Calculated properties

ScSb24As7S48 (Cm) / HSE06 / calculated SOC-corrected band gap 1.85 eV
InBiO4 (Cmmm), (010) facet / r2SCAN+rVV10 / VBM depth below vacuum 7.82 eV
Li12Fe4(HPO4)3(NO3)(PO4)4(OH) (P1) / r2SCAN+U / V/N 9.6 Å³/atom
Ba2H3I (P-3m1) / r2SCAN / total (electronic + ionic) dielectric constant used for polaron modeling 10.7 / mean LO-phonon energy E_LO 68 meV
La4CaN4 (I4/m) / r2SCAN / bulk modulus K 82 GPa
BiScO4 (P2/c) / r2SCANh / formation enthalpy -2.13 eV/atom
SiSe (Cmc21) / HSE06 / calculated E_g^dir 1.37 eV
Th4Pd15Tl (P4/mmm) / r2SCAN / shear modulus G 57 GPa / modulus of elasticity 151 GPa
zirconium(IV) molybdate (P213) / r2SCAN / V/N 17.7 Å³/atom; vs experiment: ZrMo2O8 (C2/c): volume = 13.00 Å³/atom (diffraction)
Al4Ru (P-421c) / r2SCAN / theoretical density 4.42 g cm⁻³ / ΔE vs. competing phases 116 meV per atom / cohesive energy of the solid 4.51 eV/atom / Fermi-level density of states 0.15 per eV per atom
C15 Laves phase BaPd2 (Fd-3m), (111) surface / RPA, on RPBE's structures / ΔE_ads of CO at the RPA level -1.47 eV
SrCa3O4 (Pm-3m) / r2SCAN+U ΔSCF, scaled to measurement / estimated energy of the first Ce³⁺ 4f–5d absorption band 2.67 eV
Fe4NbMg (F-43m) / r2SCAN / theoretical density 7.00 g cm⁻³ / ΔE vs. competing phases 38 meV per atom / cohesive energy of the solid 4.44 eV/atom / Fermi-level density of states 0.33 per eV per atom
Zr2Ba3O6 (I4/mmm) / r2SCAN / theoretical density 5.96 g cm⁻³ / ΔE vs. competing phases 102 meV per atom / cohesive energy of the solid 6.31 eV/atom / Fermi-level density of states 0.10 per eV per atom
Bi11CrF36 (C2) / r2SCAN0 / formation enthalpy -2.62 eV/atom
Mg3Si2O5(OH)4 (P31m) / HSE06 / calculated energy gap 6.28 eV
alpha-moly disilicide, (001) facet / r2SCAN+rVV10 / surface energy 2.74 J/m2
In2Cd3S6 (P3m1) / an optimally tuned hybrid (PBE-based, with a spin-orbit correction) / calculated lowest direct band gap minus fundamental band gap from the optimally tuned hybrid 0.00 eV
CoBa3O5 (I4/mcm) / r2SCAN / formation enthalpy -2.41 eV/atom
Mg26CdSe27 (Fm-3m) / B3LYP / formation enthalpy -1.42 eV/atom
MnAl2 (I4/mmm) / r2SCAN / modulus of elasticity 147 GPa
Sc3Si (P42/n), (201) facet / r2SCAN / vacuum work function 3.16 eV
yttrium orthocobaltite (Pnma), (112) facet, on: cation / r2SCAN+U (remark: with the H2O and NH3 split) / relative energy of adsorption ΔE_ad(H2O) − ΔE_ad(NH3) at a surface metal or metalloid ion -0.73 eV
Y8Sc18SnN27 (P-3m1) / r2SCANh / total magnetic moment per atom 0.00 μB/atom